DFT results

molybdenum tantalum tin selenide MoTaSnSe6 [P3m1] by PBEsol+DMFT -> largest lasting moment of a d shell in the paramagnet 0.372 μB, largest instantaneous moment of a d shell 1.912 μB, mass enhancement of the quasiparticles 1.111
lithium magnesium zinc nitride Li2MgZnN2 [R3m] by HSE -> calculated band gap 2.56 eV
In3GaP3Sb [Pm] by r²SCAN -> lattice constant a 7.303 Å, lattice constant b 4.198 Å, lattice constant c 7.340 Å, density 4.921 g/cm³, mean distance to the nearest neighbour 2.511 Å, β of the conventional cell 109.5 °
CsRbLiBi [P21/m] by r²SCAN -> mean distance from Bi to its 2 nearest neighbours 2.746 Å
rubidium lithium tin chloride RbLiSnCl6 [P312], +0.8% biaxial strain in the (0001) plane by HSE -> calculated band gap 4.46 eV
Sc2TiC2 [C2/c] by r²SCAN+SOC -> formation energy -0.77 eV per atom
intermetallic Ti4PtLi [P4/mmm] by GGA-PBEsol -> density of states within about 0.2 eV of the Fermi level 0.557 states/eV per atom, shear modulus (Hill average) 40.30 GPa, Young's modulus (Hill average) 102.5 GPa, elastic constant C11 148.4 GPa, elastic constant C12 47.38 GPa, elastic constant C13 64.91 GPa
Pt4Ni3PdSi4 [I-42m] by WC (remark: doubtful: it includes the strain energy of another functional's geometry) -> energy of mixing from PtNiSi and PtPdSi in the P4/nmm structure 13.72 meV/atom
ferroelectric LiNbO3 [R3c], +1% biaxial strain in the (0001) plane by PET-OMat-S (machine-learned potential) -> volume 11.2 Å³ per atom [measured: unstrained LiNbO3 (R3c): volume = 10.62 Å³/atom (diffraction)]
ScGa2AlN4 [P2/m] by TASK -> mean electron effective mass 0.33 electron masses
LuTiN2 [R-3m] by HSE03 -> calculated band gap 0.00 eV
Ga3SbNAs3 [Amm2] by r²SCAN -> lowest optical phonon at the zone centre (negative if imaginary) 45.69 cm⁻¹